First-principles data

Crystal  Symmetry  Case  Method  Remark  Result  experiment
β-trigermanium tetranitride  P6₃/m, no. 176  +3.6% shear strain between [1-100] and [11-20]  GGA-PBEsol  -  lowest optical phonon at the zone centre (negative if imaginary) 104.6 cm⁻¹; mean electronic relative permittivity 5.199; long-wavelength refractive index (mean over directions) 2.280  unstrained Ge3N4 (Fd-3m): refractive index = 2.4 (Brillouin scattering combined with laser ultrasonics)
HgSeTe₃Zn₃  R3m, no. 160  at 3 GPa  Stillinger-Weber (force field)  -  volume 27 Å³/atom  -
IrMnTaTi  F4̄3m, no. 216  -  r²SCAN  -  formation energy -0.5 eV/atom  -
aluminium antimonate (AlSbO₄)  Cmmm, no. 65  -  r²SCAN  -  volume 10 Å³/atom  -
AlIn₄N₄Sb  R3m, no. 160  -  PET-MAD-S 1.6 (machine-learned potential)  without LO-TO splitting  highest zone-center phonon frequency 755 cm-1  -
N₃Nb₂V₄  C2, no. 5  -  PBEsol+SOC  -  density of states within about 0.2 eV of the Fermi level 0.540 states/eV per atom  -
Au₂CrIr  P4/mmm, no. 123  -  PBEsol+SOC  -  density of states within about 0.4 eV of the Fermi level 0.944 states/eV per atom; largest spin moment on one atom 3.095 μB; largest orbital moment on one atom, in size 0.155 μB  -
Pd₈Zn  I4/mmm, no. 139  -  PET-MAD-S 1.6 (machine-learned potential)  -  bulk modulus 168 GPa  -
V₄WZr  F4̄3m, no. 216  -  optB88-vdW  -  volume 15 Å³/atom  -
LaCl2I  R-3m  -  HSE06+D3(BJ)  -  lowest optical phonon at the zone centre (negative if imaginary) 41.37 cm⁻¹  -
Fr2LiScBr2Cl4  I4/mmm  -  r²SCAN  -  density 4.462 g/cm³; mean distance to the nearest neighbour 2.801 Å; lattice constant a 7.430 Å; lattice constant c 10.78 Å; mean distance from the Li site to its 6 nearest neighbours 2.738 Å  -
AuMo₂Pt  Cmmm, no. 65  -  MACE-MPA-0 (machine-learned potential)  -  formation energy 0.0 eV/atom  -
KPo₂Sc  P6₃/mmc, no. 194  -  GGA-PBEsol  -  volume 34 Å³/atom  -
AgBPt₂  P3̄m1, no. 164  -  LDA  -  density of states within about 0.2 eV of the Fermi level 0.247 states/eV per atom; mean Fermi velocity 7.247 10⁵ m/s  -
BaO₆PV  P312, no. 149  -  PET-OMAD-S (machine-learned potential)  -  lowest optical phonon at the zone centre (negative if imaginary) 45.00 cm⁻¹  -
B₂Ba₂MgO₆  C2/m, no. 12  on the lattice of Sr2MgB2O6  HSE06+BSE  -  binding energy of the lowest direct exciton 1.006 eV; refractive index at 589 nm with excitons 1.944  -
FH₂Na₃  I4/mmm, no. 139  -  vdW-DF  -  lowest optical phonon at the zone centre (negative if imaginary) 138.2 cm⁻¹  -
Cs₄Sb₂Zn  R3̄m, no. 166  -  B1WC  -  theoretical band gap 1.7 eV  -
Br₂PSbSr₄  I4̄m2, no. 119  -  r²SCAN  -  mean electron effective mass 0.40 m_e  -
MgCd3S3Se  P3m1  at 4 GPa  HSE03  -  lowest optical phonon at the zone centre (negative if imaginary) 29.78 cm⁻¹  -
CoNiZr₄  I422, no. 97  -  EAM (force field)  -  highest zone-centre vibration of the computed cell 264.6 cm⁻¹; energy of mixing from Zr2Co and Zr2Ni in the I4/mcm structure 0.639 meV/atom  -
Ge₅S₂SnTe₄  Cm, no. 8  -  r²SCAN  -  lattice constant a 18.93 Å; lattice constant b 4.102 Å; lattice constant c 8.742 Å; density 5.454 g/cm³; mean distance to the nearest neighbour 2.689 Å; β of the conventional cell 108.6 °  -
BaBr₂O₂SrZn  Cm, no. 8  -  r²SCAN  -  formation energy -2.4 eV/atom  -
AsB₅N₂P₂  I4̄m2, no. 119  -2% uniaxial strain along [001]  HSE06  -  theoretical band gap 1.0 eV  -